DFT results

IrPO4 in I4_1md / MACE-MPA-0 (machine-learned potential) / volume 9.8 Å3/atom
K4H2ClBr in P2/m, at a pressure of 2 GPa / r2SCAN / volume 25.5 Å3/atom
MgZn2S3 in P3m1 / PBEsol+D3 / volume 19.8 Å3/atom
Cu4ZrS4 in I-42m / LDA / volume 17.4 Å3/atom
Er2BiTe in R-3m / r2SCAN (remark: doubtful: the cell isn't fully relaxed) / volume 31.8 Å3/atom
TeO2 in C2, -1.5% biaxial strain in the (100) plane / PET-OMAD-S+D3(BJ) (machine-learned potential) (remark: doubtful: it relaxed to a cell whose proportions differ from the given one's by over 8%) / volume 14.0 Å3/atom; vs expt.: unstrained TeO2 (P41212): volume = 14.70 Å³/atom (diffraction)
Sr2Cu2ZnO2Se2 in I4/mmm / HISS / volume 16.8 Å3/atom
ScTiCu4SiAl in P4/mmm / r2SCAN / volume 13.6 Å3/atom
Hg5SSe4 in I-4m2 / PBEsol / volume 28.1 Å3/atom
Sc6In2CN in Fm-3m / PBEsol / volume 17.7 Å3/atom
Sr5CdO6 in C2/m / mBEEF / volume 16.8 Å3/atom
calcite LuBO3 / LDA / volume 10.9 Å3/atom; vs expt.: volume = 11.31 Å³/atom (diffraction)